We ran DFT-PBEsol on ordered In0.25Ga0.75As0.75Sb0.25 in #8 and found that its volume is 25.5 Å³/atom.
We ran GFN1-xTB (tight binding) on C3Si5 in #156 and found that its volume is 13.6 Å³/atom.
When 14H-CdI2 in P3m1 is calculated with PET-OMat-S+D3(BJ) (machine-learned potential), the volume is 35.7 Å³/atom. Experimentally, it has a volume of 35.48 Å³/atom (diffraction).
When RuTe2 in #205 is calculated with SevenNet-0 (machine-learned potential), the volume is 22.6 Å³/atom. As measured, it has a volume of 21.75 Å³/atom (diffraction).
When GaB5Sb2As4 in Cm is calculated with DFT-PBE, the volume is 16.8 Å³/atom.
When HfTiO4 in P21 is calculated with PET-OMAD-S (machine-learned potential), the volume is 10.4 Å³/atom.
We ran DFT-PBEsol on Fe2Co3MnNi2 in Pmmm and found that its volume is 10.8 Å³/atom.
When Al2Ti in #65 is calculated with EAM (force field), the volume is 16.6 Å³/atom. Experimentally, it has a volume of 16.09 Å³/atom (diffraction).